rock-salt VC (space group Fm-3m) was studied in DFT-PBEsol, where its bulk modulus equals 331 GPa.
Within MACE-MPA-0 (machine-learned potential), Co2 Mo1 (space group Fd-3m) is found to have a bulk modulus of 196 GPa.
Within r2SCAN+D4, bcc elemental barium is found to have a bulk modulus of 9 GPa. Measurements on Ba (Im-3m) find a bulk modulus of 9.3 GPa (quoted experiment).
In1 Li2 Tm1 (space group Fm-3m) was studied in MACE-MPA-0 (machine-learned potential), where its bulk modulus equals 51 GPa.
Within DFT-PBE, In1 Li3 (space group Fm-3m) is found to have a bulk modulus of 26 GPa.
Nb1 Se8 W3 (space group Pmm2) was studied in GFN1-xTB (tight binding), where its bulk modulus equals 53 GPa.
Al1 B1 P2 (space group P-4m2) was studied in DFT-PBE, where its bulk modulus equals 110 GPa.
Within MACE-MPA-0 (machine-learned potential), Ru2 Ta1 Ti1 (space group P4/mmm) is found to have a bulk modulus of 225 GPa.
Within MACE-MPA-0 (machine-learned potential), rock-salt cobaltous oxide (space group Fm-3m) (remark: not the ground state) is found to have a bulk modulus of 147 GPa. Measurements on it find a bulk modulus of 190.5 GPa (298 K).
Al1 In2 O6 Sc1 (space group P-6m2) was studied in DFT-PBE, where its bulk modulus equals 164 GPa.
Within rigid-ion Morse (force field), TiSiO4 (space group C2221) is found to have a bulk modulus of 8 GPa.
Within PET-OMat-S (machine-learned potential), mercury(II) sulfide (HgS) (space group P63mc) (P63mc (form 2) before relaxation) is found to have a bulk modulus of 48 GPa. Experiment gives HgS (P3221) a bulk modulus of 19.4 GPa (powder, high-pressure X-ray diffraction to 20 GPa).